{"formula": "NbHgO3", "sg": "No. 221", "case": "(211) slab", "xc": "DFT-r2SCAN", "remark": "perhaps lowered by a distortion", "surface energy [J/m2]": 0.28}
{"formula": "AgCuPd2", "sg": "No. 166", "xc": "r2SCAN+rVV10", "formation energy per atom [eV atom⁻¹]": -0.07}
{"formula": "CuMgInTe3", "sg": "Cm", "case": "(111) surface", "xc": "r2SCAN+rVV10", "surface energy [J/m2]": 0.53}
{"formula": "Ni3Co3Ti2", "sg": "No. 187", "case": "(10-13) slab", "xc": "DFT-r2SCAN", "surface energy [J/m2]": 2.47}
{"formula": "BeAs2O6", "sg": "No. 15", "xc": "r2SCAN+rVV10, without spin-orbit coupling, over all directions", "CBM effective mass [m0]": 0.57}
{"formula": "Bi2Sr4O", "sg": "No. 107", "xc": "GLLB-SC", "computed energy gap at the GLLB-SC level [eV]": 2.11}
{"formula": "silver tetrathioarsenate", "sg": "No. 31", "xc": "DFT-r2SCAN", "mass density [g/cm^3]": 4.84, "energy relative to competing phases [meV/atom]": -2, "cohesion energy [eV atom⁻¹]": 3.06}
{"formula": "Ti3GeO8", "sg": "No. 115", "xc": "an optimally tuned hybrid (PBE-based, with a spin-orbit correction)", "computed difference between the minimum direct gap and the fundamental gap with the optimally tuned hybrid functional [eV]": 0.35}
{"formula": "Zr6C5N", "sg": "C2/m", "case": "(131) surface", "xc": "DFT-r2SCAN", "remark": "on (131), nearest to C and Zr", "DFT-r2SCAN reaction barrier for NH3 dissociation from the adsorbed molecular precursor [eV]": 0.85, "ΔE‡_diss from NH3(g) (r²SCAN) [eV]": 0.03, "r2SCAN final-state (FS) energy of NH3 split into neighbouring adsorbates [eV]": -0.49, "NH3 dissociation TS energy (r2SCAN) [eV]": 0.03}
{"formula": "CdCsAs", "sg": "No. 129", "xc": "r2SCAN+rVV10", "formation energy per atom [eV atom⁻¹]": -0.57}
{"formula": "AsP", "sg": "No. 58", "xc": "r2SCAN+rVV10", "mass density [g/cm^3]": 4.00, "energy relative to competing phases [meV/atom]": 50, "cohesion energy [eV atom⁻¹]": 3.25}
{"formula": "Pt2CaAs", "sg": "No. 62", "xc": "r2SCAN+rVV10", "mass density [g/cm^3]": 11.48, "energy relative to competing phases [meV/atom]": 85, "cohesion energy [eV atom⁻¹]": 5.23, "density of states at the Fermi level [per eV per atom]": 0.36}
{"formula": "ScHf6Sn2N6", "sg": "R-3m", "xc": "DFT-r2SCAN", "net magnetization [μB/atom]": 0.00}
{"formula": "LiScNbAl", "sg": "F-43m", "xc": "DFT-r2SCAN", "shear modulus [GPa]": 36, "E [GPa]": 94}
{"formula": "TiRh3Al2", "sg": "C2/m", "xc": "DFT-r2SCAN", "mass density [g/cm^3]": 8.26, "energy relative to competing phases [meV/atom]": 8, "cohesion energy [eV atom⁻¹]": 5.80, "density of states at the Fermi level [per eV per atom]": 0.27}
{"formula": "La3Pd3O11", "sg": "Pn-3", "xc": "DFT-r2SCAN", "mass density [g/cm^3]": 7.15, "energy relative to competing phases [meV/atom]": -11, "cohesion energy [eV atom⁻¹]": 5.23, "density of states at the Fermi level [per eV per atom]": 0.38}
{"formula": "ZnNi3Sc2Sb3", "sg": "No. 156", "xc": "r2SCAN+rVV10", "formation energy per atom [eV atom⁻¹]": -0.70}
{"formula": "Ba2InBi2F", "sg": "P212121", "case": "(110) surface", "xc": "r2SCAN+rVV10", "surface energy [J/m2]": 0.61}
{"formula": "Y18CsN18", "sg": "No. 123", "xc": "r2SCAN+rVV10", "formation energy per atom [eV atom⁻¹]": -1.89}
{"formula": "Al2GeTe", "sg": "No. 122", "xc": "DFT-HSE06", "formation energy per atom [eV atom⁻¹]": -0.28}
{"formula": "double perovskite ScBa2SbO6", "case": "(100) slab", "xc": "DFT-r2SCAN", "ionization potential (semilocal DFT) [eV]": 5.03, "E_vac − E_CBM (semilocal DFT) [eV]": 0.84}
{"formula": "Ti3HfSr4O12", "sg": "No. 88", "case": "(110) slab", "xc": "DFT-r2SCAN", "surface energy [J/m2]": 1.25}
{"formula": "BaAu4Zn6", "sg": "P-6m2", "xc": "DFT-r2SCAN", "shear modulus [GPa]": 19, "E [GPa]": 53}
{"formula": "CdZn2BeTe4", "sg": "I-4", "xc": "r2SCAN+rVV10", "net magnetization [μB/atom]": 0.00}
{"formula": "Ba4SiTe2", "sg": "I-42d", "xc": "DFT-r2SCAN", "V/N [A^3/atom]": 40.0}
{"formula": "RhGaTeO6", "sg": "No. 102", "xc": "DFT-HSE06", "computed smallest direct gap [eV]": 2.51}
{"formula": "Ba2BiV2O7(PO4)", "sg": "P21/c", "case": "neutral O vacancy, O-rich", "xc": "DFT-r2SCAN", "defect formation energy [eV]": 4.55}
{"formula": "Ti4Sc5N7", "sg": "No. 12", "case": "dilute O dopant", "xc": "DFT-r2SCAN", "solution energy of O on the N site [eV]": -6.48, "heat of solution of oxygen on the nitrogen sublattice at the solubility limit [eV]": 0.53, "volume change per O atom substituting for N [Å^3]": -1.1}
{"formula": "Pt2Mg21Ca11Na2O36", "sg": "No. 8", "xc": "PBE0", "computed bandgap energy [eV]": 2.73}
{"formula": "Sc5Si3", "sg": "No. 193", "case": "face: (1 0 0), element: Si, rich: Si", "xc": "DFT-r2SCAN", "E_surf of the energetically preferred (100) termination in the Si-rich limit [J/m2]": 1.61, "share of Si in (100) as seen from above at the Si-rich limit [%]": 37}
{"formula": "niobium monophosphide", "sg": "No. 109", "xc": "DFT-r2SCAN", "bulk modulus B [GPa]": 195, "measured": "bulk modulus 207 GPa (synchrotron XRD in a diamond anvil cell)"}
{"formula": "Bi3OTe3", "sg": "No. 176", "case": "(20-21) slab", "xc": "r2SCAN+rVV10", "work function [eV]": 3.93}